Compound & Space group & System & Functional & Remark & E_form [eV atom⁻¹] & expt. \\
\hline
PdNiSi2 & Pmn21 & - & GGA-PBEsol & - & -0.56 & - \\
chalcopyrite AgGaTe2 & - & - & GGA-PBEsol & - & -0.23 & formation enthalpy -140.2 kJ/mol \\
MgCdSn2O6 & R3 & - & SevenNet-l3i5 (machine-learned potential) & - & -1.75 & - \\
Sn4As3 & R-3m & - & PET-MAD-S 1.6 (machine-learned potential) & - & -0.05 & - \\
TaWMo2Si8 & Pmmm & - & MACE-MPA-0 (machine-learned potential) & - & -0.46 & - \\
Ba2ZrTiO6 & P4/mmm & - & r²SCAN & - & -3.54 & - \\
Sn3ZnO4 & Pmm2 & sheet, 1L & r²SCAN+D3(BJ) & - & -1.27 & - \\
BN & P-6m2 & sheet, 1L & PET-MAD-S 1.6 (machine-learned potential) & doubtful: it includes the strain energy of another functional's geometry & -1.40 & - \\
TiO & P-6m2 & - & GGA-PBEsol & - & -2.64 & TiO (α): formation enthalpy -542.66 kJ/mol, or -2.8122 eV/atom (298 K) \\
CuPt-ordered GaP0.5As0.5 & - & - & r²SCAN & - & -0.48 & - \\
TaW2Mo2 & C2/m & - & DFT-LDA & doubtful: it includes the strain energy of another functional's geometry & -0.06 & - \\
CoIrNi2Si8 & R-3m & - & GGA-PBEsol & - & -0.52 & - \\
B1 BaO & - & - & r²SCAN & - & -2.73 & formation enthalpy -133.5 kcal/mol (298 K) \\
VCrBr3Cl3 & - & sheet & MACE-MPA-0 (machine-learned potential) & - & -1.17 & - \\
NbWS4 & - & sheet & GGA-PBE & doubtful: it includes the strain energy of another functional's geometry & -0.93 & - \\
Zr6CO & P312 & - & GGA-PBE & doubtful: it includes the strain energy of another functional's geometry & -0.94 & - \\
In4P3N & P-43m & - & PBE+D3(BJ) & doubtful: it includes the strain energy of another functional's geometry & -0.06 & - \\
NbMoS4 & C2/m & sheet, 1L & PBE+D3(BJ) & - & -0.97 & - \\
Ga4PN3 & P3m1 & - & r²SCAN & doubtful: it includes the strain energy of another functional's geometry & -0.42 & - \\
FeB-type HfSi & Pnma & - & GGA-PBEsol & doubtful: it includes the strain energy of another functional's geometry & -0.89 & formation enthalpy -142.26 kJ/mol \\
CuAl2-type Ta2Ni & I4/mcm & - & GGA-PBE & - & -0.23 & - \\
Cd3F2Br4 & I4/mmm & - & GGA-PBE & - & -1.27 & - \\
InGaS3 & R3c & - & WC & doubtful: it includes the strain energy of another functional's geometry & -0.57 & - \\
PtCu3 & Pm-3m & - & GGA-PBE & - & -0.14 & formation enthalpy -43.2 kJ/mol \\